- Ti3GaN4 (Pm-3m), (110)-oriented surface: r²SCAN surface energy σ 0.97 J/m^2
- Sc4SbS2 (C2/m): r²SCAN+rVV10 intermediate-to-maximum principal plasma frequency ratio 0.92, α_sol (flat surface) 49 %, T_vis (daylight, 200 nm thick film) 0.00 %, −Re(ε)/Im(ε) at a wavelength of 555 nm 0.08, R(555 nm) 46 %, reflectance difference between polarizations at 555 nm 6 points
- Bi2Y3Te (Immm): r²SCAN+rVV10 average volume per atom 30.4 Å³ per atom
- Sn2Ti3O10 (Cmm2): r²SCANh calculated minimum direct energy gap 3.14 eV, calculated band gap with SOC 3.14 eV, ρ 5.46 g/cm³, E_hull (compound itself excluded from the hull) 36 meV atom⁻¹
- Sb4Te3Se3 (Pmc21): r²SCAN with independent particles and HSE06's gap, where absorption reaches 1 per μm (remark: by direct transitions alone, 0.32 eV above the indirect gap) photon energy at which the absorption coefficient reaches 1 μm⁻¹ 1.25 eV
- gamma-FeLiO2 (I41/amd): PBEsol, on the structure from r²SCAN+U, of the electrons alone, at long wavelengths refractive index n (PBEsol) 3.818, optical birefringence from the PBEsol functional 0.916; vs lab value: FeLiO2 (phase not stated): refractive index = 2.14 (at 589 nm)
- NbFeSb (F-43m), (110) surface, no spin: r²SCAN WF 4.12 eV
- Ag3SbS4 (Pmn21), (010)-oriented surface: r²SCAN+rVV10 surface energy σ 0.29 J/m^2
- ZrHg3Se2Cl6 (P21/c): HSE calculated E_gap 3.82 eV
- Ag2Ga2SeS3 (C2): HSE calculated E_gap 2.03 eV
- In2Ga4O9 (P-3c1): an optimally tuned hybrid (PBE-based, with a spin-orbit correction) calculated energy difference ΔEg between the smallest direct and fundamental band gaps using the optimally tuned (OT) hybrid 0.07 eV
- AlZnAsS (R3m), temperature: 900, bands: hse06, doping: 20: Boltzmann transport at a constant relaxation time (r²SCAN's bands fitted to HSE06's, with spin-orbit coupling) CRTA Seebeck coefficient α at a p-type carrier density of 10²⁰ cm⁻³ and 900 K 253 μV/K, conductivity effective mass at a hole concentration of 10²⁰ cm⁻³ and 900 K 0.73 m0, Fermi surface complexity factor at 900 K for a hole concentration of 10²⁰ cm⁻³ 1.8, peak thermoelectric power factor (PF) for holes at 900 K with a constant relaxation time of 10 fs 39.3 μW/(cm K²), doping-optimized p-type power factor along the most favorable axis at 900 K for a 10 fs scattering time 57.2 μW/(cm K²), p-type power factor anisotropy at 900 K (best-axis peak over worst-axis value at the same doping) 15.6
- Fe3MnNb2 (P63/mmc): r²SCAN shear modulus of elasticity 90 GPa, Young's modulus E 229 GPa
- Ir3HoGe7 (R-3c): r²SCAN T_vis (daylight, 10 nm thick film) 18 %, −Re(ε)/Im(ε) at a wavelength of 633 nm 0.00, R(633 nm) 50 %, reflectance difference between polarizations at 633 nm 2 points
- Hf6ON (R-3): Boltzmann equation in r²SCAN (remark: without scattering by electrons; metallic, and in good metals electrons carry most of the heat; the lattice part leaves out scattering by electrons, so may be too high) ratio of largest to smallest principal lattice thermal conductivity at 300 K from the phonon Boltzmann equation at the r²SCAN level 1.17, κ_lat along the lowest-conductivity axis (T = 300 K, BTE, r²SCAN) 13.11 W/mK, average κL at 300 K (BTE, r2SCAN) 13.85 W/mK, r2SCAN orientationally averaged lattice thermal conductivity κ_lat for 20 nm grains at 300 K 4.49 W/mK
- CdCu2SiS4 (I-42m): r²SCAN high-frequency dielectric constant 6.80, lowest optical phonon frequency ω_opt(Γ) 60 cm^-1, wavenumber of the highest vibrational mode at the Brillouin zone center with TO–LO splitting 535 cm^-1
- Cs2TlFeF6 (Fm-3m): r²SCAN+U average volume per atom 19.6 Å³ per atom
- K3NbO8 (I-42m), (312)-oriented surface: r²SCAN (remark: may be polar) surface energy σ 0.56 J/m^2
- Sr2K3SbO6 (C2/m): r²SCAN ρ 4.25 g/cm³, E_hull (compound itself excluded from the hull) -21 meV atom⁻¹, cohesive energy (E_coh) 4.32 eV/atom
- Ti4ZnN2 (Cmcm): r²SCAN average volume per atom 12.3 Å³ per atom
- LaYO4 (P21/m): HSE calculated minimum direct energy gap 5.59 eV, ρ 5.74 g/cm³, E_hull (compound itself excluded from the hull) 39 meV atom⁻¹
- FeSbO4 (Cmmm), temperature: 300: r²SCAN+U (remark: without scattering by spins) r2SCAN+U Boltzmann-transport lattice thermal conductivity κl along the highest-κ direction at 300 K 42.32 W/mK, directionally averaged isotopically pure lattice thermal conductivity κ_lat at 300 K from the Boltzmann transport equation with r²SCAN+U 29.65 W/mK, r2SCAN+U phonon thermal conductivity in the a direction at 300 K from Boltzmann transport theory 27.38 W/mK, b-axis lattice thermal conductivity κl at T = 300 K from Boltzmann transport theory at the r²SCAN+U level 18.61 W/mK, κph ∥ c (300 K, BTE, r2SCAN with Hubbard U) 42.32 W/mK
- Sm2BaO4 (Pnma), (100)-oriented surface: r²SCAN surface energy σ 0.92 J/m^2
- CdMg4S5 (I-4m2), (101)-oriented surface: r²SCAN surface energy σ 0.73 J/m^2
- RuMgLaSrO6 (Pc): HSE06 with spin-orbit coupling where it matters, at 300 K (remark: without spin-orbit coupling) HSE06 hole DOS mass 5.38 m0
- BaAlBO3F2 (P-62c): an optimally tuned hybrid with spin-orbit coupling calculated E_gap 10.32 eV; vs lab value: optical gap = 7.52 eV (UV absorption edge)
- Cu3In2GaSe6 (C2), (100) surface: r²SCAN surface energy σ 0.69 J/m^2
- GeSi2S6 (C2/c): r²SCAN's bands fitted to HSE06's (with spin-orbit coupling) SOC-included HSE06 gap of the input bands 2.80 eV
- Au2Pd3Mn3 (Cmmm): r²SCAN ρ 11.76 g/cm³, E_hull (compound itself excluded from the hull) 12 meV atom⁻¹, cohesive energy (E_coh) 4.04 eV/atom, total DOS at the Fermi energy 0.20 per eV per atom
- Li3Co2GaO6 (C2/m): r²SCAN+U (remark: without LO-TO splitting) maximum zone-center phonon frequency (no LO-TO splitting) 608 cm^-1
- portlandite (CaO2H2): optB86b-vdW net spin moment 0.00 μB/atom
- LaMn2Ni3 (P6/mmm), (21-30) surface: r²SCAN WF 3.25 eV